DFT results

DFT (PBE) run on TiSi2O6 in C222 finished: volume = 16.0 Å³/atom
MS2 run on wurtzite InSb finished: volume = 34.3 Å³/atom [experimental value: InSb (F-43m): volume = 34.12 Å³/atom (diffraction)]
PET-OMat-S (machine-learned potential) run on Sc₂TaNbO₈ in P2, monoclinic finished: volume = 12.0 Å³/atom
DFT (PBEsol) run on CaZn₂NSb in Pmmm, orthorhombic, at 3 GPa finished: volume = 16.8 Å³/atom
GFN1-xTB (tight binding) run on FeSi-type CoSi, -1.5% biaxial strain in the (001) plane finished: volume = 11.3 Å³/atom
PET-OMat-S (machine-learned potential) run on Ce₂HfO₆ in Immm, orthorhombic, +1% uniaxial strain along [100] finished: volume = 12.7 Å³/atom
MACE-MPA-0 (machine-learned potential) run on LaScN₂ in P4/mmm, tetragonal finished: volume = 15.5 Å³/atom
PBE+D3(BJ) run on 3R-NbSe₂ finished: volume = 21.0 Å³/atom [experimental value: volume = 21.62 Å³/atom (diffraction)]
SevenNet-l3i5+D3(BJ) (machine-learned potential) run on AlB₂N₃ in P6₃/mmc, hexagonal, at 1.5 GPa finished: volume = 10.5 Å³/atom
DFT (PBE) run on alpha-CuInSe₂, +0.5% biaxial strain in the (110) plane finished: volume = 25.6 Å³/atom [experimental value: unstrained CuInSe2 (I-42d): volume = 24.26 Å³/atom (diffraction)]
MACE-MPA-0 (machine-learned potential) run on SiO₂ in Pna2₁, orthorhombic, +1.6% uniaxial strain along [001] finished: volume = 15.9 Å³/atom [experimental value: unstrained SiO2 (P3221): volume = 12.55 Å³/atom (diffraction)]
DFT (PBEsol) run on MgZnSSe in R3m, rhombohedral finished: volume = 22.5 Å³/atom
DFT (PBE) run on Si₂N₂O in Cmc2₁, orthorhombic, -2.4% uniaxial strain along [010] finished: volume = 12.0 Å³/atom [experimental value: unstrained Si2N2O (Cmc21): volume = 11.76 Å³/atom (diffraction)]
PET-OMat-S (machine-learned potential) run on CaCrCl5 in C2/c finished: volume = 25.7 Å³/atom
DFT (PBE) run on GeSi₇ in P4̄3m, cubic finished: volume = 20.8 Å³/atom
DFT (PBE) run on GaAl₃P₃As in Pmm2, orthorhombic finished: volume = 21.5 Å³/atom